cubic N₂U (Fm3̄m) by r²SCAN → cell volume per atom 12.2 A^3/atom [experimental value: volume = 12.48 Å³/atom (diffraction)]
SrS3 (Aea2) by LDA → cell volume per atom 23.0 A^3/atom
monoclinic C₂MgN₄Zn (P2/m) by PBEsol → cell volume per atom 10.7 A^3/atom
trigonal Br₆GeSbTl (P312) by HSE06 → cell volume per atom 37.5 A^3/atom
monoclinic Al₂AsGa₃P₄ (Cm) by GFN1-xTB (tight binding) → cell volume per atom 22.3 A^3/atom
tetragonal Ga₂IrPdSr (P4/nmm) by PBEsol → cell volume per atom 19.2 A^3/atom
monoclinic CaHg₃Mg₂O₆ (C2/m) by LDA → cell volume per atom 14.1 A^3/atom
monoclinic HfSe₂ (C2/m) by PET-OMat-S+D3(BJ) (machine-learned potential) → cell volume per atom 24.6 A^3/atom
hexagonal CoRu₃ (P6₃/mmc) by CHGNet 0.3.0 (machine-learned potential) → cell volume per atom 13.2 A^3/atom
VFe5Pd2 (I4/mmm) by PET-OMat-S (machine-learned potential) (remark: doubtful: it relaxed to a cell whose proportions differ from the given one's by over 8%) → cell volume per atom 13.0 A^3/atom
orthorhombic AsS₂Y₃ (Immm) by r²SCAN → cell volume per atom 22.3 A^3/atom
Au5Sn (C2/m) by WC → cell volume per atom 18.4 A^3/atom [experimental value: Au5Sn (R32): volume = 17.88 Å³/atom (diffraction)]
monoclinic Fe₃Ni₂Pd₃Pt (Cm) by EAM (force field) → cell volume per atom 12.9 A^3/atom
monoclinic AgInPd₂Sc₄ (C2/m) by PBEsol → cell volume per atom 19.0 A^3/atom
rhombohedral Ag₂Li₂P₂Sr (R3̄m) by PET-MAD-S 1.6 (machine-learned potential) → cell volume per atom 18.5 A^3/atom
orthorhombic La₃O₆Sc (Amm2) by HSE06 → cell volume per atom 15.6 A^3/atom
trigonal F₁₈Li₆Si₂Sn (P3) by r2SCAN+D3(BJ) → cell volume per atom 10.0 A^3/atom
tetragonal AlCuLaSi₂ (I4̄m2) by r²SCAN → cell volume per atom 18.1 A^3/atom
tetragonal FePt₄Rh₅ (P4/mmm) by PET-OMat-S (machine-learned potential) (remark: not the ground state) → cell volume per atom 14.4 A^3/atom
TiTaAl (P63/mmc) by r²SCAN → cell volume per atom 16.6 A^3/atom
hexagonal AuCaSb (P6₃mc) by PET-MAD-S 1.6 (machine-learned potential) → cell volume per atom 25.3 A^3/atom [experimental value: AuCaSb (P63/mmc): volume = 23.85 Å³/atom (diffraction)]
MgV4AlC2 (P-6m2) by PBEsol → cell volume per atom 12.3 A^3/atom
tetragonal AgCa₂InSe₄ (I4̄2m) by r²SCAN → cell volume per atom 31.7 A^3/atom
monoclinic As₂Ba₃Ir₃NiRu₂Sb₄ (C2) by PET-OMat-S (machine-learned potential) → cell volume per atom 24.1 A^3/atom
monoclinic AsAuTe (C2/m) by PET-OMat-S (machine-learned potential) (remark: doubtful: it relaxed to a cell whose proportions differ from the given one's by over 8%) → cell volume per atom 27.3 A^3/atom
rhombohedral BiInSe₂ (R3̄m) by PBEsol → cell volume per atom 27.3 A^3/atom
SrAgIn2 (R-3m) by PET-MAD-S 1.6 (machine-learned potential) → cell volume per atom 28.2 A^3/atom
CuAsF5 (C2/c) by HSE06+D3 (remark: not the ground state) → cell volume per atom 14.0 A^3/atom
tetragonal MnO₂ (I4/m) by HSE06 (remark: not the ground state) → cell volume per atom 11.1 A^3/atom [experimental value: volume = 11.43 Å³/atom (diffraction)]
Ta2Ti (P63/mmc) by PBEsol → cell volume per atom 17.3 A^3/atom
La2YLuO4Te2 (Amm2) by HSE06 → cell volume per atom 20.4 A^3/atom
hexagonal Al₃Ga₂RuSc₃ (P6̄2m) by PBEsol → cell volume per atom 17.3 A^3/atom